Computed values

## zinc monoselenide [R3m, No. 160], +1% biaxial strain in the (0001) plane
LC-ωPBE results
volume: 22.3 Å³/atom
expt.: unstrained ZnSe (F-43m): volume 22.55 Å³/atom (diffraction)

## α-SnS [Pnma], at 3 GPa
vdW-DF3-opt1 results
volume: 22.6 Å³/atom
expt.: SnS (Pnma) at ambient pressure: volume 24.31 Å³/atom (diffraction)

## L12 PtPd3 [Pm-3m], -2% biaxial strain in the (001) plane
r2SCAN meta-GGA results
volume: 14.8 Å³/atom

## GeO₄Ti [Cmmm, No. 65], +1.5% uniaxial strain along [001]
rMS-RPBEl results
volume: 10.2 Å³/atom

## strontium platinum copper phosphide (Sr₂PtCuP₂) [Amm2, No. 38]
HSE06 hybrid DFT results
volume: 21.4 Å³/atom

## AgAsS₂Tl₂ [I4̄m2, No. 119], at 1 GPa
GGA-PBEsol results
volume: 26.2 Å³/atom

## hexagonal diamond Si [P63/mmc], +0.5% uniaxial strain along [0001]
GFN1-xTB (tight binding) results
volume: 22.1 Å³/atom
expt.: unstrained Si (Fd-3m): volume 20.02 Å³/atom (300 K, diffraction)

## AlB2N2P [I-4m2], -1.5% uniaxial strain along [110]
r2SCAN meta-GGA results
volume: 9.3 Å³/atom

## PdRb₂SeTe [Imm2, No. 44]
GGA-PBEsol results
volume: 31.5 Å³/atom

## ordered Si₀.₇₅Sn₀.₂₅ [I4/mmm, No. 139]
CHGNet 0.3.0 (machine-learned potential) results
volume: 19.1 Å³/atom

## Al₂Cl₂SSe [P1̄, No. 2]
HSE06+D3 results
volume: 26.5 Å³/atom

## Ca-La-Pd-Zn compound CaLaPdZn [F4̄3m, No. 216]
r2SCAN meta-GGA results
volume: 24.2 Å³/atom

## lanthanum scandium indium nitride (LaSc₂In₃N₆) [P3m1, No. 156]
r2SCAN meta-GGA results
volume: 13.1 Å³/atom

## strontium magnesium silicide (SrMgSi) [F4̄3m, No. 216]
PET-OMat-S (machine-learned potential) results
volume: 28.8 Å³/atom

## baria [P6₃/m, No. 176]
DFT-LDA results
volume: 30.0 Å³/atom

## BBaO₃ [P1, No. 1], at 3 GPa
r2SCAN meta-GGA results
volume: 14.4 Å³/atom

## Ba2CaB2Se6 [C2/m]
SevenNet-l3i5+D3(BJ) (machine-learned potential) results
volume: 27.1 Å³/atom

## Co-Ni-Al compound Co₂NiAl₃ [C2/m, No. 12], -4.5% biaxial strain in the (001) plane
r2SCAN+rVV10 results
volume: 11.2 Å³/atom

## BFCl2 [Cmcm]
optB88-vdW results
volume: 20.1 Å³/atom

## lithium vanadium nitride (LiVN₂) [I4̄2d, No. 122]
revTPSS results
volume: 11.2 Å³/atom

## HgS₃TeZn₃ [Cm, No. 8]
HSE06 hybrid DFT results
volume: 23.5 Å³/atom

## mercury bismuth iodide (Hg₃Bi₂I₂) [P1̄, No. 2]
rVV10 results
remark: doubtful: it relaxed to a cell whose proportions differ from the given one's by over 8%
volume: 39.4 Å³/atom

## MgHgTe2 [P-4m2]
GGA-PBEsol results
volume: 34.0 Å³/atom

## Zn-Pd-Ag compound Zn₃PdAg [C2/c, No. 15]
r2SCAN+rVV10 results
volume: 14.5 Å³/atom